Compound, Symmetry, Method, Result, measured
La12Y11GaO48, "Cm, No. 8", r2SCAN, bulk modulus 135 GPa, -
InAg6, "C2/m, No. 12", r2SCAN, computed band gap 0.00 eV, -
SnAl8Cd15Ag8S32, "I-4, No. 82", HSEsol, computed band gap 1.46 eV, -
AgAlO2, Pna21, r2SCAN, volume 12.7 Å³/atom, volume 12.73 Å³/atom (diffraction)
γ-tantalum oxynitride, -, r2SCAN, volume 13.4 Å³/atom, volume 13.51 Å³/atom (diffraction)
VLiCs2O4, "Cmc2_1, No. 36", r2SCAN, shear modulus 12 GPa; Young's modulus 32 GPa, -
AgHg2GaSe4, I-42m, r2SCAN, density 6.84 g/cm³; energy above competing phases 6 meV/atom; cohesive energy 2.49 eV/atom; states at Fermi level 0.00 per eV per atom, -
V4SrO8, "C2/m, No. 12", r2SCAN+U, energy of a vacancy of O in a face 4.46 eV, -